Computed values

In the lab, In2Ge2O7 (C2/m) shows a band gap of 4.43 eV.
Q: What does HSE06@PBE give for thortveitite-type In2Ge2O7?
A: The calculated lowest direct bandgap is 3.441 eV.

Task: estimate the PBE0@PBE result for a 2D sheet of Sn2SSe3 (space group Pm) (2 layers).
Answer: calculated lowest direct bandgap 2.159 eV

Task: estimate the DFT-HSE06 result for a 2D sheet of Sb2Se2Te (space group R3m) (2 layers).
Answer: calculated lowest direct bandgap 0.588 eV

Q: What does PBE0@PBE give for the (010) facet of In4GaAlN6 (space group Cm) (15.3 Å film)?
A: The calculated lowest direct bandgap is 2.290 eV.

As measured, bulk CdGeAs2 (I-42d) has a band gap of 0.53 eV (0 K).
Task: estimate the HSEsol result for the (110) facet of chalcopyrite CdGeAs2 (space group I-42d) (12.6 Å film).
Answer: calculated lowest direct bandgap 1.297 eV

Experimentally, CaCl2 (Pnnm) has a band gap of 10.5 eV (single crystal, XPS and quantum yield).
Task: estimate the DFT-r2SCAN result for CaCl2 (space group Fm-3m).
Answer: calculated lowest direct bandgap 5.392 eV

In experiments on bulk GaAs (zincblende, F-43m), the band gap is 1.43 eV.
Q: What does PW91 give for the (110) facet of zinc-blende GaAs (space group F-43m) (10.1 Å film)?
A: The calculated lowest direct bandgap is 1.169 eV.

Task: estimate the r²SCAN+D3(BJ) result for a 2D sheet of ZnTiAs2S8 (space group C2) (2 layers).
Answer: calculated lowest direct bandgap 0.625 eV

As measured, bulk Ta2O5 (Amm2) has a band gap of 4.0 eV (powder, diffuse reflectance).
Task: estimate the HSE06@PBE result for the (010) surface of Ta2O5 (space group Cmmm) (19.7 Å film).
Answer: calculated lowest direct bandgap 3.788 eV

Task: estimate the HSE06@PBE result for a 2D sheet of SnGeSb4Te8 (space group Cm) (1 layer).
Answer: calculated lowest direct bandgap 0.620 eV

When bulk Si3N4 (Fd-3m) is measured, the band gap is 5.05 eV.
Task: estimate the DFT-HSE06 result for the (0001) facet of β-Si3N4 (7.3 Å film).
Answer: calculated lowest direct bandgap 3.215 eV

Task: estimate the HSE06@PBE result for the (110) facet of sinoite (Si2N2O) (14.2 Å film).
Answer: calculated lowest direct bandgap 5.370 eV

Experiment gives As2S3 (phase not stated) a smallest direct gap of 2.8 eV (single crystal, absorption).
Task: estimate the HSE06@PBE result for As2S3 (space group P-1).
Answer: calculated lowest direct bandgap 2.647 eV

Q: What does DFT-r2SCAN give for HfTiO4 (space group Pc)?
A: The calculated lowest direct bandgap is 3.428 eV.

Experimentally, bulk Bi2Te3 (R-3m) has a smallest direct gap of 0.18 eV.
Q: What does rev-vdW-DF2 give for a 2D sheet of Bi2Te3 (space group R-3m) (1 layer)?
A: The calculated lowest direct bandgap is 1.246 eV.

Task: estimate the DFT-PBEsol result for the (010) facet of In3PSb2 (space group Imm2) (6.7 Å film).
Answer: calculated lowest direct bandgap 0.645 eV